{"formula": "InLiO", "sg": "P4/mmm", "case": "Mg substituting for Li, under -1.5% of biaxial strain in the (001) plane (on the ordered crystal's own axes), 25% Mg", "xc": "DFT-PBEsol", "unit cell dimension a [Å]": 2.938, "cell parameter along the c axis [Å]": 4.669, "average bond length at the dopant site (4 nearest neighbors) [Å]": 2.041, "ΔV/V (per-atom volumes) [%]": 4.643}
{"formula": "TiTaNb2N4", "sg": "P3m1", "xc": "DFT-r2SCAN", "unit cell dimension a [Å]": 2.957, "cell parameter along the c axis [Å]": 10.94}
{"formula": "Al2IrLi", "sg": "Fm-3m", "xc": "DFT-PBE", "unit cell dimension a [Å]": 6.041, "experimental value": "a = 6.006 Å (diffraction)"}
{"formula": "MgTe", "sg": "Cmc21", "case": "under +1.5% of biaxial strain in the (10-10) plane", "xc": "DFT-PBE", "unit cell dimension a [Å]": 4.676, "b-axis lattice constant [Å]": 7.865, "cell parameter along the c axis [Å]": 7.611}
{"formula": "half-Heusler HfCoBi", "sg": "F-43m", "xc": "DFT-r2SCAN", "unit cell dimension a [Å]": 6.143}
{"formula": "ordered Sn0.25Ge0.625Si0.125", "sg": "P3m1", "case": "P dopant on a Sn site (P_Sn) (next to 1 Ge and 3 Si), 1 out of 8", "xc": "DFT-PBE", "unit cell dimension a [Å]": 4.192, "cell parameter along the c axis [Å]": 13.64, "average bond length at the dopant site (4 nearest neighbors) [Å]": 2.457, "ΔV/V (per-atom volumes) [%]": -1.811}
{"formula": "zinc-blende Si0.5Ge0.5", "xc": "DFT-PBEsol", "unit cell dimension a [Å]": 5.536, "theoretical density [g cm⁻³]": 3.943, "average nearest-neighbor distance ⟨dNN⟩ [Å]": 2.397, "average distance from Si to its 4 nearest neighbors [Å]": 2.397}
{"formula": "Ruddlesden–Popper Zr2Ba3O7", "case": "Cl dopant on an O site (Cl_O) (site 3 of 3), 1 out of 14", "xc": "DFT-r2SCAN", "unit cell dimension a [Å]": 4.225, "cell parameter along the c axis [Å]": 22.51, "avg. dopant–NN distance [Å]": 2.699, "ΔV/V (per-atom volumes) [%]": 4.016}
{"formula": "NbSSe", "sg": "P-6m2", "case": "Te dopant on a Se site (Te_Se), 1 out of 8", "xc": "PBE+D3(BJ)", "unit cell dimension a [Å]": 3.365, "cell parameter along the c axis [Å]": 12.34, "average bond length at the dopant site (3 nearest neighbors) [Å]": 2.785, "ΔV/V (per-atom volumes) [%]": 1.265}
{"formula": "silicon monophosphide", "case": "As dopant on a P site (As_P) (site 3 of 3) in a sheet, 1 out of 18", "xc": "DFT-PBE", "unit cell dimension a [Å]": 3.544, "b-axis lattice constant [Å]": 20.59, "distance between the outermost atomic planes [Å]": 4.891, "average bond length at the dopant site (3 nearest neighbors) [Å]": 2.391, "relative variation of the area per atom [%]": 0.448}
{"formula": "Si3CO8", "sg": "C2", "case": "Al dopant on a Si site (Al_Si) (site 2 of 2), 1 out of 12", "xc": "DFT-PBEsol", "unit cell dimension a [Å]": 6.616, "b-axis lattice constant [Å]": 6.616, "cell parameter along the c axis [Å]": 6.523, "average bond length at the dopant site (4 nearest neighbors) [Å]": 1.747, "ΔV/V (per-atom volumes) [%]": 1.640}
{"formula": "LaCa3Si8", "sg": "P-4m2", "xc": "DFT-PBE", "unit cell dimension a [Å]": 4.348, "cell parameter along the c axis [Å]": 13.45}
{"formula": "Ni2Pt2CoFe5", "sg": "Pmm2", "xc": "DFT-PBEsol", "unit cell dimension a [Å]": 2.598, "b-axis lattice constant [Å]": 3.559, "cell parameter along the c axis [Å]": 12.89}
{"formula": "monoclinic FePO4", "sg": "P21/c", "case": "Co substituting for Fe, 1 in 4", "xc": "DFT-PBEsol", "unit cell dimension a [Å]": 5.543, "b-axis lattice constant [Å]": 7.505, "cell parameter along the c axis [Å]": 9.246, "average bond length at the dopant site (5 nearest neighbors) [Å]": 1.935, "ΔV/V (per-atom volumes) [%]": 0.013}
{"formula": "Al5GaP4Sb2", "sg": "P1", "case": "S dopant on a Sb site (S_Sb) (next to 4 Al), 1 out of 4", "xc": "DFT-r2SCAN", "unit cell dimension a [Å]": 4.011, "b-axis lattice constant [Å]": 6.553, "cell parameter along the c axis [Å]": 10.48, "average bond length at the dopant site (4 nearest neighbors) [Å]": 2.456, "ΔV/V (per-atom volumes) [%]": -2.970}
{"formula": "PtMn3", "sg": "P63/mmc", "xc": "DFT (LDA)", "unit cell dimension a [Å]": 5.113, "cell parameter along the c axis [Å]": 3.963, "theoretical density [g cm⁻³]": 13.32, "average nearest-neighbor distance ⟨dNN⟩ [Å]": 2.381, "closest atom–atom distance [Å]": 2.323}